Simulation summary

- Ti₂AlSi₃ [Amm2], (010) face, 7.2 Å thick film: PBEsol average distance from each atom to its closest neighbor 2.535 angstrom, slab thickness between the outermost nuclei 5.792 angstrom, minimum atomic pair distance r_min 2.472 angstrom
- Cd₄SeS₂Te [Pmm2]: LDA volume 27.3 Å^3/atom
- Sc₆GaTe₂ [P6̄2m]: PET-OMat-S (machine-learned potential) E_form -0.72 eV per atom
- NbCoNiSi₂ [I4̄m2], (100) face, 7.1 Å thick film: PBE (remark: doubtful: it includes the strain energy of another functional's geometry) surface energy 2.44 J m⁻²
- CdHgS₂ [R3m], (112̄0) face, 4.2 Å thick film: PBE0@PBE calculated E_g^dir 3.176 eV
- GaAlO3 [R3m]: HSE06+D3(BJ) calculated E_g^dir 3.617 eV; vs experiment: GaAlO3 (alloy, R-3c): band gap 6.45 eV (film, XPS energy-loss onset)
- Cd3Zn2O5 [R-3m], neutral Cd vacancy (site 1 of 2), 30-atom cell, from the pure elements: PBEsol ΔE_f 3.36 eV
- Ga₄Al₄P₅As₃ [Cm], Sn-for-P substitution (Sn(P)) (site 2 of 5), substituted fraction x = 1/10: MACE-MPA-0 (machine-learned potential) substitution energy E_sub 1.78 eV
- GeSi3C4 [P3m1], N substituting for C (site 1 of 4), 1 in 16: LDA calculated widest gap in the density of states around E_F 1.558 eV, calculated HOMO-LUMO gap 0.000 eV
- PtTe [R3̄m], sheet, 3-layer-thick film: rev-vdW-DF2 D(E) averaged from about 0.2 eV below to about 0.2 eV above E_F 0.483 states/eV per atom
- 2H-AlP, (112̄0) face, 11.7 Å thick film: HSE06 ionisation energy 6.26 eV
- RbBiO2 [C2/c], (001) surface, 5.0 Å film: PBE CBM depth below vacuum 2.00 eV